Calculated properties

1. InGaSe<sub>2</sub> [P3m1, No. 156], -1.5% [11-20] uniaxial strain: r²SCAN+rVV10 calculated minimum vertical band gap 0.826 eV
2. Sc<sub>3</sub>InYN<sub>5</sub> [R3m, No. 160]: SevenNet-0 (machine-learned potential) E<sub>form</sub> -1.4 eV atom⁻¹
3. HfSnSi<sub>2</sub>O<sub>8</sub> [I-4m2, No. 119]: DFT-PBEsol E<sub>form</sub> -2.8 eV atom⁻¹
4. Cr2GeO5 [Cmc21]: PBE+U net magnetic moment μ 0.8 μB per atom
5. TiNbCN [R3m, No. 160]: DFT-PBEsol cell length a 3.060 Å, c-axis lattice parameter 15.11 Å, calculated density 6.782 g cm⁻³, mean distance to the closest neighbouring atom 2.146 Å
6. In<sub>3</sub>P<sub>2</sub>Sb [P3m1, No. 156]: PBE+D3(BJ) volume per atom 28 Å^3/atom
7. skutterudite iridium triantimonide, +0.8% [111] uniaxial strain: PBE0@PBE (remark: doubtful: the smearing may have much effect on the result) calculated minimum vertical band gap 1.077 eV
8. indium(II) telluride [P6<sub>3</sub>/mmc, No. 194]: PBE+D3(BJ) calculated density 5.749 g cm⁻³, mean distance to the closest neighbouring atom 2.814 Å, cell length a 4.297 Å, c-axis lattice parameter 17.52 Å, average Te-site bond length (3 nearest neighbors) 2.850 Å; vs lab value: InTe (tetragonal, I4/mcm): density = 6.29 g/cm³
9. Zn<sub>4</sub>Ta<sub>2</sub>O<sub>9</sub> [P-3c1, No. 165], +3% biaxial strain parallel to (10-10), zero out-of-plane strain: revPBE calculated energy band gap 3.3 eV
10. ScAl5N6 [R3]: SevenNet-l3i5 (machine-learned potential) E<sub>form</sub> -1.5 eV atom⁻¹
11. CoNi<sub>3</sub>Si<sub>8</sub> [Cmmm, No. 65]: DFT (r2SCAN) electronic density of states near the Fermi level (within about 0.4 eV) 0.163 states/eV per atom
12. Ag2HgI4 [I-4], +1.2% biaxial strain in the (001) plane: GFN1-xTB (tight binding) calculated energy band gap 3.2 eV; vs lab value: Ag2HgI4 (I-4): band gap = 2.45 eV (nanostructure, diffuse reflectance)
13. 2H delafossite copper(I) gallium oxide, biaxially strained by +1.6% in the (0001) plane: DFT (LDA) lowest ω<sub>opt</sub>(Γ) (< 0 if imaginary) 50.48 1/cm
14. PbCaO2 [P-6m2]: DFT-PBE average electron effective mass 1.00 m_0
15. anti-CdI2-type Ti2O [P-3m1], +0.5% biaxial strain in the (0001) plane: r²SCAN+rVV10 electronic density of states near the Fermi level (within about 0.2 eV) 0.329 states/eV per atom
16. CoNiSi<sub>2</sub> [Pmn2<sub>1</sub>, No. 31]: BLYP electronic density of states near the Fermi level (within about 0.2 eV) 0.357 states/eV per atom